SrIr2Be2 (I4/mmm) by DFT-PBE -> volume 17.8 Å3/atom
Y₄Pt₃Zn (Imm2) by DFT (r2SCAN) -> volume 22.6 Å3/atom
Sc₄NiSb₄ (P1̄) by DFT (r2SCAN) -> volume 23.4 Å3/atom
EuBeCl₄ (I4₁/a) by DFT (r2SCAN) -> volume 22.9 Å3/atom
LuThPt (Cmcm) by DFT (r2SCAN) -> volume 25.3 Å3/atom
Lu2Mo2Ni15 (R-3m) by DFT (r2SCAN) -> volume 12.5 Å3/atom
BaPd₃Ge₂ (P6/mmm) by DFT (r2SCAN) -> volume 19.8 Å3/atom
Na2Mn(SO4)F2 (P-1) by DFT (r2SCAN) -> volume 12.9 Å3/atom
CsMn₄As₃ (P4/mmm) by DFT (r2SCAN) -> volume 23.8 Å3/atom
iodine trioxide (P1̄) by r²SCAN+D4 -> volume 13.6 Å3/atom
Mn₂O₂(SO₄) (P4̄2m) by DFT-PBE -> volume 14.8 Å3/atom
KMgAs (P6₃/mmc) by HSEsol -> volume 28.8 Å3/atom
Li₃V₃O₈ (C2) by DFT (r2SCAN) -> volume 10.0 Å3/atom
Sn5Ge2As2Te10 (R-3m) by r²SCAN+rVV10 -> volume 29.4 Å3/atom
LuRu2P2 (I4/mmm) by DFT (r2SCAN) -> volume 15.1 Å3/atom
Rb2AgNbS4 (Pccm) by r²SCAN+rVV10 -> volume 27.9 Å3/atom; vs experiment: Rb2AgNbS4 (Fddd): volume = 29.60 Å³/atom (diffraction)
YbSb₂O₄Cl (P4/mmm) by DFT (r2SCAN) -> volume 15.4 Å3/atom
NbZn (P4/nmm) by DFT (r2SCAN) -> volume 16.7 Å3/atom
Cs3Pd3Tl4 (R-3m) by DFT (r2SCAN) -> volume 48.6 Å3/atom
Ni₂CuZn (I4̄m2) by DFT (r2SCAN) -> volume 11.2 Å3/atom
Rb₃Mg₂F₇ (I4/mmm) by PBE0 -> volume 15.3 Å3/atom
RbLiH₂ (P4/nmm) by DFT-PBE -> volume 16.7 Å3/atom
lithium alanate (C222₁) by DFT (r2SCAN) -> volume 13.7 Å3/atom; vs experiment: LiAlH4 (P21/c): volume = 11.47 Å³/atom (diffraction)
ThMnCo₂Ni₂ (Cmmm) by DFT (r2SCAN) -> volume 14.5 Å3/atom